MgAg$_2$SiS$_4$ (space group I$\bar{4}$2m) was studied in MACE-MPA-0+D3(BJ) (machine-learned potential), where its formation energy per atom equals -0.70 eV atom⁻¹.
In experiments on Sr2SiO4 (P21/c), the formation enthalpy is -2329 kJ/mol (monoclinic). Within rSCAN, beta-Sr$_2$SiO$_4$ (remark: doubtful: it includes the strain energy of another functional's geometry) is found to have a formation energy per atom of -3.33 eV atom⁻¹.
In the lab, Ti5Si4 (P41212) shows a formation enthalpy of -707 kJ/mol (direct reaction calorimetry). Ti$_5$Si$_4$ (space group P4$_1$2$_1$2) was studied in DFT-HSE06, where its formation energy per atom equals -0.86 eV atom⁻¹.
Within PET-OMat-S (machine-learned potential), TaNb$_4$Fe (space group C2/m) is found to have a formation energy per atom of 0.02 eV atom⁻¹.
Within DFT-r2SCAN, CuAg$_3$Ga$_2$Al$_2$Te$_8$ (space group C2) is found to have a formation energy per atom of -0.36 eV atom⁻¹.
ZrTeS2 (space group Pm) was studied in rMS-RPBEl (remark: doubtful: it includes the strain energy of another functional's geometry), where its formation energy per atom equals -0.93 eV atom⁻¹.
Y$_5$Pd$_4$In (space group P4/mmm) was studied in rev-vdW-DF2 (remark: doubtful: it includes the strain energy of another functional's geometry), where its formation energy per atom equals -0.85 eV atom⁻¹.
LaGd3Cd12 (space group P-6m2) was studied in DFT-HSE06 (remark: doubtful: it includes the strain energy of another functional's geometry), where its formation energy per atom equals -0.29 eV atom⁻¹.
Within DFT-PBEsol, La2GaTe (space group Cmcm) is found to have a formation energy per atom of -1.07 eV atom⁻¹.
Within DFT-PBEsol, MgAl2SeS3 (space group Cm) is found to have a formation energy per atom of -1.11 eV atom⁻¹.
Within DFT-r2SCAN, Sc$_4$PdCu$_2$Ga (space group R$\bar{3}$m) is found to have a formation energy per atom of -0.56 eV atom⁻¹.
Sc$_2$ZrNi$_4$Si$_4$ (space group Immm) was studied in mBEEF (remark: doubtful: it includes the strain energy of another functional's geometry), where its formation energy per atom equals -0.84 eV atom⁻¹.
Within PBEsol+D4, UBiTe (space group P4/nmm) (remark: doubtful: it includes the strain energy of another functional's geometry) is found to have a formation energy per atom of -0.29 eV atom⁻¹.
FePdNi2Pt (space group P1) was studied in DFT-r2SCAN, where its formation energy per atom equals -0.14 eV atom⁻¹.
Hf$_3$TaSb$_4$ (space group R3) was studied in DFT-PBEsol, where its formation energy per atom equals -0.48 eV atom⁻¹.
Within optPBE-vdW, ordered In0.1Ga0.1Al0.8As0.8Sb0.2 (space group Pm, no. 6) is found to have a formation energy per atom of -0.41 eV atom⁻¹.
Within r2SCAN+D3(BJ), LiCdI3 (space group C2/m) is found to have a formation energy per atom of -1.17 eV atom⁻¹.
Within DFT-r2SCAN, Ni$_6$Zn$_2$C (space group Fm$\bar{3}$m) is found to have a formation energy per atom of -0.18 eV atom⁻¹.
Within DFT-r2SCAN, BaAu$_4$Bi (space group F$\bar{4}$3m) is found to have a formation energy per atom of -0.40 eV atom⁻¹.
Within optB86b-vdW, HfSbTe$_4$ (space group C2/m) (remark: doubtful: it includes the strain energy of another functional's geometry) is found to have a formation energy per atom of -0.40 eV atom⁻¹.
MgZnHfO$_4$ (space group Cm) was studied in DFT-r2SCAN, where its formation energy per atom equals -2.94 eV atom⁻¹.
Within vdW-DF3-opt1, HfZr$_2$N (space group Cmc2$_1$) (remark: doubtful: it includes the strain energy of another functional's geometry) is found to have a formation energy per atom of -1.06 eV atom⁻¹.
AlSnS$_2$ (space group I4/mcm) was studied in r2SCAN+SOC, where its formation energy per atom equals -0.81 eV atom⁻¹.
Sc4AgCu (space group P4/mmm) was studied in r2SCAN+D3(BJ), where its formation energy per atom equals -0.16 eV atom⁻¹.
Within DFT-HSE06, Li2SrCaMg2Si2N6 (space group C2) is found to have a formation energy per atom of -1.08 eV atom⁻¹.
CaPd4Bi2 (space group P42/mnm) was studied in DFT-PBEsol, where its formation energy per atom equals -0.44 eV atom⁻¹.
Rb$_2$Tl$_3$AgO$_2$S (space group Pmm2) was studied in LAK (remark: doubtful: it includes the strain energy of another functional's geometry), where its formation energy per atom equals -0.73 eV atom⁻¹.
ZrNi$_2$In$_5$ (space group I4/mmm) was studied in mBEEF (remark: doubtful: it includes the strain energy of another functional's geometry), where its formation energy per atom equals -0.26 eV atom⁻¹.
CaMgLa$_2$ (space group P4/mmm) was studied in DFT (LDA) (remark: doubtful: it includes the strain energy of another functional's geometry), where its formation energy per atom equals 0.05 eV atom⁻¹.
BaAu$_2$GaGe (space group P4/nmm) was studied in r2SCAN+SOC, where its formation energy per atom equals -0.60 eV atom⁻¹.
ordered Hf$_{0.5}$Ti$_{0.5}$N (space group P6$_3$/mmc) was studied in PET-OMAD-S (machine-learned potential), where its formation energy per atom equals -1.90 eV atom⁻¹.
Within optB88-vdW, SrS3 (space group Aea2) is found to have a formation energy per atom of -1.30 eV atom⁻¹.